We ran DFT-r2SCAN on Na$_{4}$Ca$_{2}$N (P$\bar{3}$m1) and found that its phonon-limited resistivity at room temperature along the most conductive direction (r2SCAN) is 3.67 μΩ·cm, its r2SCAN electrical resistivity anisotropy ratio (max/min) is 34.71, its phonon-limited resistivity at 77 K from the Ziman formula (r2SCAN) is 0.96 μΩ·cm, its temperature coefficient of the phonon-limited resistivity at room temperature in r2SCAN is 0.360 % per K, its electron transport lifetime τ$_{tr}$ at room temperature (Drude model, r2SCAN) is 45.4 fs and its unscreened plasma frequency ω$_{p}$ from the r²SCAN functional is 4.45 eV.
We ran phonons alone in PBEsol, at 300 K on B2 YRh and found that its electronic mean free path ℓ at room temperature is 23.6 nm.
We ran DFT-r2SCAN on MnTe (Pm-3m) and found that its V/N is 22.9 Å³/atom. As measured, MnTe (P63/mmc) has a volume of 26.62 Å³/atom (diffraction).
We ran r²SCANh on Cd$_{2}$SnGe$_{3}$Te$_{4}$Se$_{2}$ (R3m) and found that its calculated smallest direct gap is 1.27 eV, its calculated E$_{g}$ (with SOC) is 1.06 eV, its ρ is 5.87 g/cm³ and its ΔE vs. competing phases is 51 meV atom⁻¹.
When TiRuGe (P$\bar{6}$2m) is calculated with DFT-r2SCAN, the ρ is 8.22 g/cm³, the ΔE vs. competing phases is 55 meV atom⁻¹, the cohesive energy E$_{c}$ is 5.63 eV/atom and the density of states at the Fermi level is 0.60 per eV per atom.
When Zn$_{2}$Ga$_{2}$O$_{5}$ (Cmcm) is calculated with DFT-HSE06, the formation enthalpy is -1.73 eV/atom.
When ordered Hg$_{0.5}$Cd$_{0.5}$S (I$\bar{4}$2d) is calculated with r²SCAN+rVV10, the modulus of rigidity (G) is 15 GPa and the Young modulus is 41 GPa.
When CsNiO2 (C2/m) is calculated with r²SCAN+U, the modulus of rigidity (G) is 13 GPa and the Young modulus is 35 GPa.
When BaGe$_{2}$Te$_{5}$ (Fd$\bar{3}$m) is calculated with r²SCAN+rVV10, the net magnetic moment μ is 0.00 μB/atom.
When potassium dititanate (K$_{2}$Ti$_{2}$O$_{5}$) (C2/m) is calculated with DFT-r2SCAN, the calculated bandgap energy is 3.80 eV.
We ran r²SCAN+rVV10 on CH$_{3}$NH$_{3}$Na$_{2}$InSi(BF$_{4}$)$_{2}$F$_{6}$ (R3m) and found that its ρ is 2.60 g/cm³ and its cohesive energy E$_{c}$ is 4.51 eV/atom.
When the (111) facet of Hf$_{6}$InSb (Pm$\bar{3}$) is calculated with DFT-r2SCAN, the vacuum work function is 3.61 eV.
When PdIn (Pm-3m) is calculated with DFT-r2SCAN, the mean interband contribution to Im ε between 800 and 2500 nm is 1.7, the ⟨σ$_{abs}$⟩/V over the 700–1350 nm band for a small sphere in H₂O is 3.6 μm² per μm³ and the ⟨σ$_{abs}$⟩/V over the 400–700 nm band for a small sphere in H₂O is 29.3 μm² per μm³.
We ran Boltzmann equation in r²SCAN, with Si's mass set to 72.6 on Re$_{2}$SiO$_{6}$ (P$\bar{3}$1m) (temperature: 300, mass of: Si, mass: 72.6) and found that its r2SCAN Boltzmann-transport lattice thermal conductivity κ$_{lat}$ at room temperature, averaged over x, y and z, with the mass of one element artificially changed is 49.35 W/(m K), its largest principal value of the r2SCAN BTE lattice thermal conductivity tensor at room temperature with the mass of one element artificially altered is 51.88 W/(m K), its smallest principal component of the lattice thermal conductivity tensor at room temperature from the Boltzmann transport equation with r²SCAN and a modified mass for one element is 44.27 W/(m K), its ratio of κ$_{ph}$ along the most conductive direction to that along the least conductive at room temperature with one element assigned a different mass (Boltzmann transport, r²SCAN meta-GGA) is 1.17, its isotopically pure average lattice thermal conductivity at room temperature (r2SCAN, BTE, one element's mass changed) is 50.04 W/(m K) and its average frequency-normalised phonon broadening at room temperature from Boltzmann transport in r2SCAN with a modified mass for one element is 0.40 %.
When SrY$_{5}$P$_{2}$S$_{4}$ (P$\bar{3}$m1) is calculated with DFT-PBEsol, the formation enthalpy is -2.04 eV/atom.
When YTc$_{5}$Si (Amm2) is calculated with DFT-r2SCAN, the bulk modulus is 155 GPa.
When MgNbCoB$_{6}$ (Pmma) (spin-orbit: if heavy) is calculated with anisotropic Eliashberg theory in r²SCAN, the T$_{c}$ (anisotropic Eliashberg, r2SCAN, any SOC correction included) is 0.5 K.
When YSiBr$_{5}$ (P2$_{1}$/m) is calculated with DFT-r2SCAN, the net magnetic moment μ is 0.00 μB/atom.
When HgZnSe2 (Pna21) is calculated with DFT-HSE06, the calculated bandgap energy is 1.01 eV.
We ran DFT-r2SCAN on FeBe2Al4 (Cmmm) and found that its net magnetic moment μ is 0.03 μB/atom.
We ran DFT-HSE06 on CsGa$_{2}$Al$_{2}$Sb$_{3}$Te$_{2}$ (P$\bar{4}$m2) and found that its calculated smallest direct gap is 1.40 eV.
We ran DFT-HSE06 on fluorite-type barium chloride and found that its calculated smallest direct gap is 6.94 eV and its calculated E$_{g}$ (with SOC) is 6.91 eV.
We ran DFT-PBEsol on sodium niobate (NaNbO$_{3}$) (Pc) and found that its V/N is 11.9 Å³/atom. When NaNbO3 (Pbcm) is measured, the volume is 11.89 Å³/atom (diffraction).
We ran DFT-r2SCAN on Fe$_{2}$CoBe (F$\bar{4}$3m) and found that its net magnetic moment μ is 1.59 μB/atom.
We ran Boltzmann equation in the hybrid HSE06 on LaAgZnTeO6 (P21) (temperature: 300) and found that its direction-averaged lattice thermal conductivity κ$_{lat}$ at room temperature from the HSE06 phonon BTE is 1.77 W/(m K), its lattice thermal conductivity along the least conductive direction at room temperature (BTE, HSE06) is 1.57 W/(m K), its κ$_{L}$,max/κ$_{L}$,min at room temperature (HSE06, BTE) is 1.19, its mean relative phonon linewidth at room temperature (BTE, HSE06) is 5.05 % and its wave-like tunneling fraction of κ$_{L}$ at room temperature from the Boltzmann transport equation with HSE06 is 24.12 %.
When CoGa$_{4}$N$_{5}$ (P3m1) is calculated with DFT-PBEsol, the modulus of rigidity (G) is 96 GPa and the Young modulus is 248 GPa.
When the (11$\bar{3}$) facet of silica (SiO$_{2}$) (C2) is calculated with DFT-r2SCAN (remark: may be polar), the surface energy per unit area is 2.23 J m-2. When SiO2 (phase not stated) is measured, the mean surface energy is 0.287 J/m².
When the (001) surface of LiNiPO4 (Imma) is calculated with r²SCAN+U, the ionisation energy is 7.28 eV.
We ran anisotropic Eliashberg theory in r²SCAN on Pd$_{3}$BH (R3c) and found that its r2SCAN superconducting critical temperature from the anisotropic Eliashberg equations is 0.5 K.
We ran Boltzmann transport with scattering in proportion to the density of states (r²SCAN's bands fitted to HSE06's, with spin-orbit coupling) on Ca$_{3}$PbTe$_{4}$ (Pmmm) and found that its S (n-type, 10²¹ cm⁻³, 600 K, 1/τ ∝ DOS) is -46 μV/K and its thermopower at 600 K for hole doping of 10²¹ cm⁻³ in the DOS scattering model is 33 μV/K.
When SrCa2O3 (P-3m1) is calculated with DFT-r2SCAN, the net magnetic moment μ is 0.00 μB/atom.
When K$_{2}$TlGaSn$_{4}$ (Cc) is calculated with DFT-r2SCAN, the calculated bandgap energy is 0.45 eV.